Computed values

compound & space group & method & remark & formation energy [eV per atom] & expt. \\
\hline
Ni$_3$Rh$_2$ & No. 71 & PET-OMat-S (machine-learned potential) & - & 0.04 & - \\
SnO2 & P6322 & SevenNet-0 (machine-learned potential) & - & -1.31 & SnO2 (tetragonal, P42/mnm): formation enthalpy = -580.7 kJ/mol (298 K) \\
MoVTi$_4$ & No. 38 & hybrid DFT (HSE06) & - & 0.07 & - \\
In$_3$ZnAg$_3$ & No. 194 & DFT (PBEsol) & - & 0.02 & - \\
Pt$_3$Ru$_5$ & No. 12 & DFT (r2SCAN) & - & 0.06 & - \\
CsCl-type RuTi & - & BLYP & doubtful: it includes the strain energy of another functional's geometry & -0.74 & formation enthalpy = -154 kJ/mol (calorimetry) \\
ordered Cs$_{1.5}$Rb$_{0.5}$PdH$_4$ & No. 81 & WC & doubtful: it includes the strain energy of another functional's geometry & -0.32 & - \\
ordered Mg$_{0.75}$Cd$_{1.25}$Si & No. 215 & PET-OMAD-S (machine-learned potential) & - & 0.04 & - \\